Calculated properties

adsorbate-free NiO(100), reaction Ni* + 2 H(Me2amd)(g) → Ni vacancy holding 2 H + Ni(Me2amd)2(g) (Me2amd = N,N'-dimethylacetamidinate) at a top Ni atom (originally bonded to 5 O), surface area of 1.38 nm² per cell by rev-vdW-DF2//r2SCAN+rVV10 (remark: r2SCAN+rVV10 missed its lab check on which materials etch) → overall reaction energy per atom removed 0.10 eV
β-Si3N4 [P63/m], O on N's site next to a vacancy of N, charge -1, spin 1/2, on the N site with 3 Si at a mean 1.73 Å and the N site with 3 Si at a mean 1.74 Å, about Cs symmetry, nucleus: Si with 4 N at 1.72 to 1.75 Å, 3.14 Å from the atom with the most spin, mean of 2 alike by HSE06 (remark: the isotropic part lacks core polarization) → weakest principal silicon-29 hyperfine coupling -11.7 MHz, intermediate-magnitude principal value of the ²⁹Si hyperfine tensor -11.9 MHz, ²⁹Si HF tensor principal value Aii (largest in magnitude) -14.6 MHz
the reaction BHOC(CH3)(CHC(CH3)(O))* → BOC(CH3)(CHC(CH3)(O))* + H* on Cu(111) by harmonic transition-state theory on r2SCAN+rVV10//rev-vdW-DF2 (remark: the same calculation in rev-vdW-DF2 missed its lab check on barriers) → log10 of the forward rate coefficient in s⁻¹ at 200 °C 10.2, log10 of the forward rate coefficient in s⁻¹ at 300 °C 10.7, log10 of the forward rate coefficient in s⁻¹ at 400 °C 11.2, log10(k_rev/s⁻¹) at 300 °C, per site at unit coverages 10.1
H₂S-covered zinc-blende ZnS(110) (one molecule per topmost Zn, degree of dissociation into SH and H equal to 1/3), band of the rock of SH2 bonded to Zn (mixed with the bend of SH bonded to Zn; the lower in wavenumber of 2 such; 3 modes per cell), in-plane cell area of 1.2 nm² by rev-vdW-DF2 (remark: not checked against measurements) → IR intensity per cell with the field normal to the surface 1.8 km/mol
Si(OEt)4 adsorbed on bare RuAl(110), molecularly adsorbed at 1.00 per nm² by r2SCAN+rVV10 (remark: at best metastable, as a reacted form is lower in r2SCAN+rVV10) → slab deformation energy 0.21 eV, adsorbate deformation energy 4.83 eV, interaction energy (E_int) of the distorted fragments, adsorbate and surface -7.03 eV, nonlocal correlation contribution to the adsorption energy (dispersion) -1.13 eV
hydroxylated m-HfO₂(001) with 7.6 bridging OH groups per nm², reaction O-H* + SiMe3(NMe2) → O-SiMe3* + HNMe2 (first ligand exchange), A = 1.06 nm² per surface cell by r2SCAN+rVV10 → difference in zero-point energy between the transition state and the adsorbed state 0.04 eV, ZPE contribution to the saddle-point energy relative to the separated reactants 0.04 eV, change in the pre-reaction adsorption energy on including ZPE 0.00 eV, ZPE correction to the reaction energy, separated reactants → separated products 0.05 eV
gas-phase reaction Al(CH3)3 + SiH(NH2)3 → AlH(CH3)2 + Si(CH3)(NH2)3, second reactant: a molecular model of a hydride on nitride; surface modeled: silicon nitride by PW6B95-D3(BJ)//ωB97X-D3(BJ) (remark: not checked against measurements; another of the model's groups binds in the highest saddle, which may lie too low) → activation enthalpy at 298 K relative to the separated reactants on the singlet surface 27.3 kJ/mol
Br2 adsorbed on fluorinated α-Al2O3(0001), with 15.3 bridging F per nm², coverage 0.73 per nm², intact by r2SCAN+rVV10 → slab deformation energy 0.00 eV, adsorbate deformation energy 0.00 eV, interaction energy (E_int) of the distorted fragments, adsorbate and surface -0.21 eV, nonlocal correlation contribution to the adsorption energy (dispersion) -0.16 eV, ΔE_ZPE on adsorption 0.01 eV, highest harmonic wavenumber of the adsorbate 324 cm⁻¹
reactant complex of the gas-phase oxidative addition RhCp + H2O → RhHCp(OH), triplet multiplicity by ωB97X-D3(BJ) → scissile O–H bond distance 0.97 Å, Mayer bond order for the oxygen–hydrogen bond that undergoes cleavage in the reaction 0.97, Rh–O distance (bond formed in the reaction) 2.28 Å, MBO of the Rh–O bond that forms in the reaction 0.23, Rh–H distance (bond formed in the reaction) 2.70 Å, MBO of the Rh–H bond that forms in the reaction 0.00
V_O defect in amorphous In-Zn oxide, In/Zn = 2/1, EF at CBM, ½O₂ as reference state, 168-atom structure no. 8 by r2SCAN (remark: a learned potential made the glass; not checked against measurements; corrected for the glass's own relaxation) → formation plus migration energy for long-range diffusion, from the lowest-energy site, charge state +2 2.49 eV
vacancy-compensated Ga-doped Pca2₁ Hf₀.₅Zr₀.₅O₂, Ga on 6.25% of cation sites and vacancies on 1.56% of O sites, ε = -1% (biaxial), (111) film, Hf₁₅Zr₁₅Ga₂O₆₃ SQS supercell, uniform P reversal, oxygen moving across the cation planes via a Pbcm structure by r2SCAN+rVV10 → mean anion–cation relative displacement 0.735 Å, effective charge of an anion over its travel -2.02 e
atomic S adsorbed on Si(100)-(2×1), with one OH and one H on each dimer, and every OH on the same side of the row, coverage 0.85 per nm² by r2SCAN+rVV10 (remark: a bond of the surface opens) → slab deformation energy 1.67 eV, interaction energy (E_int) of the distorted fragments, adsorbate and surface -6.33 eV, nonlocal correlation contribution to the adsorption energy (dispersion) -0.15 eV, ΔE_ZPE on adsorption 0.05 eV, highest harmonic wavenumber of the adsorbate 503 cm⁻¹
barium silicide [P6/mmm, hexagonal] by r2SCAN (remark: the lattice has imaginary phonons at 295 K in one or more functionals) → a 4.129 Å, cell length c 5.115 Å [lab value: a = 4.39, c = 4.83 Å (diffraction)]
am-InGaZnO₄, Zn atom (bonded to 4 O; 3.15 Å from the defect) at an O vacancy (charge +2; the missing O was bonded to 2 In, 1 Ga and 1 Zn; nearest metals Ga at 2.1 Å, In at 2.4 Å, Zn at 2.6 Å, In at 2.8 Å and Zn at 3.2 Å) by r2SCAN (remark: such values missed their lab check; a learned potential made the glass; includes a lasting rearrangement of the glass) → nuclear quadrupole coupling constant C_Q of ⁶⁷Zn 26.0 MHz, EFG asymmetry parameter η 0.23
SiGe (F-43m) at a substitutional In doping level of 3.7×10²⁰ cm⁻³ (Si-site dopant fraction x = 1.56%), neutral dopants arranged periodically in an ordered alloy, fixed undoped r2SCAN cell, without spin-orbit interaction by r2SCAN (remark: not checked against measurements) → doping-induced shift of the lowest sublevel of the split valence band edge -0.463 eV, spectral weight w of the lowest-lying state split from the VB edge 12 %, doping-induced shift of the second-lowest VBM-derived level 0.111 eV, share of the valence-band-edge spectral weight in the second-lowest split level 87 %
reaction Rh(acac)(CO)2* → Rh(CO)2* + acac* on Rh(111) precovered with 1.3 acac per nm², 1.57 nm² cell, acac: acetylacetonate by RPBE//rev-vdW-DF2 → forward activation barrier from the adsorbed reactant 0.88 eV, transition-state energy referenced to the vapor-phase reactant 0.66 eV, transition-state energy relative to that on the clean surface, both referenced to the gas phase 0.43 eV
bixbyite In2O3 [Ia-3], Cu on In's site, charge 0, spin 1, on the In site with 6 O at a mean 2.18 Å, about S6 symmetry, nucleus: O with 4 In at 2.14 to 2.21 Å, 4.52 Å from the atom with the most spin, mean of 6 alike by r2SCAN on HSE06 geometries (remark: in a test radical the isotropic part was over 25% off the all-electron value) → isotropic hyperfine interaction with the oxygen-17 nucleus -0.97 MHz, anisotropic ¹⁷O hyperfine coupling constant b (A∥ = a + 2b) -0.95 MHz
reaction Ti(N(CH3)2)2Cl* → Ti(N(CH3)2)2* + Cl* on Si-terminated C54-TiSi2(111) by r2SCAN+rVV10//rev-vdW-DF2 (remark: this method puts whole depositions too far uphill) → reaction energy for separately adsorbed reactants and products 0.54 eV
α-cristobalite SiO2(101) with 4.9 single silanols per nm², reaction O-Hf(C5H5)(NMe2)2* → O-HfH(C5H5)(NMe2)* + MeN=CH2 (β-hydride elimination; following O-H* + HfCp(NMe2)3 → O-Hf(C5H5)(NMe2)2* + HNMe2; the grafted Hf is bonded to one O of the surface), 1.63 nm² cell by transition-state theory on r2SCAN+rVV10 (remark: not checked against measurements; a lower path may exist; the products lie above the transition state) → log10 of the rate constant in s⁻¹ at 100 °C -14.2, log10 of the rate constant in s⁻¹ at 200 °C -8.4, log10 of the rate constant in s⁻¹ at 300 °C -4.7, log10 of the rate constant in s⁻¹ at 400 °C -2.1
cleavage of the Ti–O bond by H₃PO₄ in water for the Ti(OH)₂F-OTi(OH)₃ cluster model of TiO₂, 3 additional explicit H₂O, etchant at 1 mol L⁻¹, path starting with binding of the new group at the metal center by PBE0-D3(BJ)/SMD//B3LYP-D4 (remark: this method missed its lab check; includes the metal's uptake of water; the metal may hold too few waters; forms with a further bridge, which can be much lower, were left out) → ΔGRC relative to isolated reactants (T = 25 °C) -7.0 kJ/mol, Gibbs free energy of the first transition state (Ti-O bond formation) relative to the separated reactants at 25 °C -1.2 kJ/mol, Gibbs free energy at 25 °C of intermediate Int1 (after the metal binds a new ligand other than water, before bond cleavage) referenced to the infinitely separated reactants -32.5 kJ/mol, free energy of the hydrogen-transfer transition state TS2 with respect to the isolated reactants at 25 °C -3.6 kJ/mol, ΔG of the second intermediate vs. separated reactants (bond intact, new ligand other than H2O on the metal, 25 °C) -15.2 kJ/mol, Gibbs free energy of the product complex relative to the separated reactants at 25 °C -2.9 kJ/mol
aqueous cleavage of the Si-Si bond of Si(OH)-Si at a corner of a ten-atom cage cut from silicon and capped with H, as on a (111) face (a cluster model of silicon) by HF, plus 3 explicit H2O, etchant conc. 1 M, proceeding associatively by LC-ωPBE-D3(BJ)/SMD//B3LYP-D4 (remark: this method missed its lab check) → ΔGRC relative to isolated reactants (T = 25 °C) 18.1 kJ/mol, Gibbs free energy of the first intermediate (adduct) relative to the separated reactants at 25 °C 68.3 kJ/mol, ΔG of the second intermediate vs. separated reactants (bond broken, new group bound to the center, 25 °C) 104.7 kJ/mol, G_rel of the 3rd TS (2 H transfers, T = 25 °C, separated reactants as reference) 101.2 kJ/mol, Gibbs free energy of the product complex relative to the separated reactants at 25 °C -53.2 kJ/mol
gas-phase dissociative electron attachment e⁻ + SiMe2(iBu) → SiMe2⁻ + iBu by B2GP-PLYP-D3(BJ)//ωB97X-D3(BJ) (remark: not checked against measurements) → thermodynamic threshold (T = 0 K) 2.18 eV
BBB adsorbed on Al-terminated θ-CuAl2(001) by rev-vdW-DF2 → net Bader charge of the adsorbate -3.42 e, adsorbate-induced work function change, one adsorbate per 1.46 nm² 0.40 eV, highest harmonic vibrational frequency of the adsorbate 1230 cm⁻¹
NH₂(ads) on C₆H₆-precovered Mo(110) with a C₆H₆ areal density of 1.7 × 10^14 cm⁻², in-plane cell area 1.75 nm² by RPBE//rev-vdW-DF2 (remark: the same calculation in rev-vdW-DF2 missed its lab check on clean surfaces; the clean surface's cell may differ in width) → change in adsorption energy relative to the clean surface (positive = weaker binding) 0.26 eV